Computed values

rhombohedral CaB<sub>2</sub>TiO<sub>6</sub> [R-3c, no. 167]; PBEsol; Debye temperature from elastic wave velocities: 600.5 K
NaCl-type CdS, uniaxial [110] strain of +0.5%; N12; volume: 19.8 Å³/atom [expt.: unstrained CdS (F-43m): volume = 24.81 Å³/atom (diffraction)]
cubic MnIr<sub>7</sub> [Fm-3m, no. 225]; HSE06 (remark: not the ground state; doubtful); v<sub>L</sub> (polycrystal): 5.448 km s⁻¹; shear sound speed (polycrystalline): 3.154 km s⁻¹; Debye temperature from elastic wave velocities: 431.6 K
monoclinic Li<sub>2</sub>LaRhO<sub>4</sub> [P2/m, no. 10]; HSE06; calculated band gap E<sub>g</sub>: 2.91 eV
V2Rh3 [Immm]; HSE06; volume: 13.3 Å³/atom
monoclinic In<sub>3</sub>GaTeSeS<sub>2</sub> [Cm, no. 8]; HSE06+D3(BJ); enthalpy of formation: -0.59 eV atom⁻¹
ScLaRu2Sn2 [P4mm]; mBEEF; mean density of states in a window of roughly ±0.2 eV centred on E<sub>F</sub>: 0.552 states/eV per atom
monoclinic ordered ScSi<sub>0.75</sub>Ge<sub>0.25</sub> [Cm, no. 8]; PET-OMAD-S (machine-learned potential); G<sub>H</sub>: 68.18 GPa; Young's modulus E in the Hill approximation: 166.7 GPa; highest Gamma-point phonon wavenumber of the calculated cell: 391.2 cm⁻¹; mixing energy relative to ScSi and ScGe in the Cmcm structure: 4.676 meV atom⁻¹; Poisson's ratio ν<sub>H</sub> in the Hill approximation: 0.223; v<sub>L</sub> (polycrystal): 6.984 km s⁻¹
monoclinic Tl<sub>4</sub>AgBr<sub>3</sub>I<sub>2</sub> [C2/m, no. 12], with the lattice vectors of Tl<sub>4</sub>InBr<sub>3</sub>I<sub>2</sub>; HSE06; calculated band gap E<sub>g</sub>: 3.14 eV
monoclinic Y<sub>4</sub>GeO<sub>8</sub> [C2/m, no. 12]; PBEsol; G<sub>H</sub>: 54.29 GPa; Young's modulus E in the Hill approximation: 143.9 GPa; Poisson's ratio ν<sub>H</sub> in the Hill approximation: 0.325; v<sub>L</sub> (polycrystal): 6.385 km s⁻¹; shear sound speed (polycrystalline): 3.248 km s⁻¹
cubic Ca<sub>2</sub>ZrMnO<sub>6</sub> [Fm-3m, no. 225]; r2SCAN (remark: not the ground state; doubtful); hole effective mass (harmonic mean over directions): 1.211 m_0
cubic Hf<sub>3</sub>ZrC [Pm-3m, no. 221]; r2SCAN; enthalpy of formation: -0.31 eV atom⁻¹